DFT results

BEEF-vdW run on MoFeMn2O6 [R3, rhombohedral] (remark: doubtful) finished: mean density of states in a window of roughly ±0.4 eV centred on EF = 0.604 states/eV per atom, spin polarisation in the vicinity of the Fermi level = -45.25 %, maximum atom-resolved spin moment = 3.817 μ_B [measured: ordered moment 3.8 μB (for Mn, 10 K, powder neutron diffraction)]
MS-B86bl run on BaMgAu2Al2 [P-3m1] finished: mean density of states in a window of roughly ±0.4 eV centred on EF = 0.411 states/eV per atom
HISS run on Cu2TiGe [P4/mmm, tetragonal], neutral carbon interstitial (C_i), calculated in a cell of 32 atoms finished: mean density of states in a window of roughly ±0.4 eV centred on EF = 0.310 states/eV per atom
r2SCAN+SOC run on SnPtMg4 [R-3m, rhombohedral], indium on the magnesium site (In_Mg) (10-fold site), doped with 3.57% indium (remark: doubtful: the k-mesh, or the interpolation on it, may be too coarse) finished: mean density of states in a window of roughly ±0.4 eV centred on EF = 0.363 states/eV per atom
HSE03 run on Mo3TaSe4Te4 [P1, triclinic], neutral tellurium-on-selenium antisite (Te_Se) (site 2 of 4), calculated in a cell of 24 atoms finished: mean density of states in a window of roughly ±0.4 eV centred on EF = 0.210 states/eV per atom
HSE06 run on Hf5Zr2N2 [C2/m], C substituting for N, 1 in 8 finished: mean density of states in a window of roughly ±0.4 eV centred on EF = 0.631 states/eV per atom
HSE06 run on Co2CaB2N [I4/mmm, tetragonal], oxygen on the nitrogen site (O_N), on 1 of 5 sublattice sites (remark: doubtful: the cell isn't fully relaxed) finished: mean density of states in a window of roughly ±0.4 eV centred on EF = 0.243 states/eV per atom, spin polarisation in the vicinity of the Fermi level = -25.90 %, net spin magnetic moment per cell = 16.63 μ_B, maximum atom-resolved spin moment = 2.004 μ_B
r2SCAN+SOC run on InAu2Mg3 [Pmc21, orthorhombic], tin on the indium site (Sn_In), on 1 of 4 sublattice sites finished: mean density of states in a window of roughly ±0.4 eV centred on EF = 0.277 states/eV per atom
PBEsol run on V8Ti3ZrN4 [I4mm, tetragonal] finished: mean density of states in a window of roughly ±0.4 eV centred on EF = 0.816 states/eV per atom, ΔE_mix vs. P4/nmm TiV2N and P4/nmm ZrV2N = 25.74 meV per atom
HSE06 run on TaNbCo3Al3 [P4mm] finished: mean density of states in a window of roughly ±0.4 eV centred on EF = 0.403 states/eV per atom, spin polarisation in the vicinity of the Fermi level = -1.90 %, maximum atom-resolved spin moment = 2.047 μ_B
TASK run on CoNi4Cu3 [P3m1], Ag substituting for Cu (next to 3 Co and 9 Cu), 16.7% Ag finished: mean density of states in a window of roughly ±0.4 eV centred on EF = 0.954 states/eV per atom, spin polarisation in the vicinity of the Fermi level = -71.64 %, maximum atom-resolved spin moment = 1.942 μ_B
r2SCAN+D3(BJ) run on HfTa2SnSe8 [P2/m], neutral Ta interstitial, 36-atom cell finished: mean density of states in a window of roughly ±0.4 eV centred on EF = 0.277 states/eV per atom